Simulation summary

Formula  Space group  Method  Mean atomic volume [A^3/atom]  measured
Ca2AgInSe4  I-42m, No. 121  PET-MAD-S 1.6 (machine-learned potential)  31.6  -
MgHg2Te3  Cc, No. 9  DFT-HSE06  34.8  -
Ta4V3  C2/m  DFT-PBEsol  15.7  -
Ag2HgSI2  Cmc21  PET-OMAD-S (machine-learned potential)  30.2  volume 30.60 Å³/atom (diffraction)
β-TiCu3  -  EAM (force field)  13.3  -
CoCu7Al2  Pm, No. 6  DFT-PBEsol  11.9  -
YCuSTe  P21/c, No. 14  DFT-HSE06  21.6  -
Ni2CuAgInSn  Amm2, No. 38  DFT-PBEsol  17.0  -
PdRh4Pt3Ag4  Cm  DFT-r2SCAN  15.3  -
Be3Zn2CdSe3Te3  P31m, No. 157  MS1  23.6  -
Lu4SiCCl4  P2/m  PBEsol+D3(BJ)  20.6  -
Cu2Co2TiSnSe8  C2/m  DFT-r2SCAN  20.1  -